{"compound": "SnS2", "space_group": "R-3m", "system": "on the lattice of ZrS2", "experiment": "unstrained SnS2 (2H polytype, hexagonal layered, P-3m1): band gap 2.25 eV (single crystal, 300 K, FTIR optical absorption)", "method": "hybrid DFT (HSE06)", "calculated bandgap [eV]": 1.9}
{"compound": "MgZnSSe", "space_group": "Pmm2", "system": "+2% biaxial strain in the (001) plane", "method": "HSE12", "calculated bandgap [eV]": 3.5}
{"compound": "ScPd5Si", "space_group": "P4/mmm", "method": "PET-MAD-S 1.6 (machine-learned potential)", "G_Hill [GPa]": 54.99, "aggregate Young's modulus Y (VRH) [GPa]": 145.3, "C11 [GPa]": 190.8, "C12 [GPa]": 124.3, "C13 [GPa]": 94.87, "C33 [GPa]": 210.2}
{"compound": "GaInBP3", "space_group": "P3m1, #156", "system": "+0.5% biaxial strain in the (0001) plane", "method": "hybrid DFT (HSE06)", "calculated smallest valence-to-conduction band gap at the same k-point [eV]": 0.875, "strain energy [meV/atom]": 0.507, "average of the two in-plane principal stresses (tension taken as positive) [GPa]": 0.899}
{"compound": "MoZrTe4", "space_group": "Pmmn, #59", "method": "DFT (PBEsol)", "remark": "doubtful: it includes the strain energy of another functional's geometry", "ΔEf [eV/atom]": -0.5}
{"compound": "ordered Cs0.5Na0.5Cl", "space_group": "P4/nmm, #129", "method": "MACE-MPA-0+D3(BJ) (machine-learned potential)", "volume per atom [Å^3/atom]": 33}
{"compound": "ordered ScP0.5Sb0.5", "space_group": "P4/mmm, #123", "method": "DFT (r2SCAN)", "volume per atom [Å^3/atom]": 22}
{"compound": "ordered CuZn2Ge0.5Si0.5", "space_group": "P-6m2, #187", "method": "DFT (PBEsol)", "volume per atom [Å^3/atom]": 14}
{"compound": "Ru5Ge", "space_group": "P-3m1, #164", "method": "DFT (r2SCAN)", "volume per atom [Å^3/atom]": 14}
{"compound": "ordered In0.25Ga0.75P0.5Sb0.5", "space_group": "P-4m2, #115", "system": "-3% biaxial strain in the (001) plane, other dimensions held", "method": "DFT (r2SCAN)", "strain energy [meV/atom]": 22.51, "average of the two in-plane principal stresses (tension taken as positive) [GPa]": -4.993}
{"compound": "TaRhPtZn", "space_group": "I-4m2", "method": "PET-OMat-S (machine-learned potential)", "remark": "without LO-TO splitting", "highest-frequency Γ mode without LO–TO splitting [cm⁻¹]": 189}
{"compound": "ordered Ga0.5Al0.5As0.75Sb0.25", "space_group": "C2, #5", "method": "DFT (PBEsol)", "remark": "doubtful", "average ε∞": 12.48, "zero-frequency electronic refractive index (directional average)": 3.533}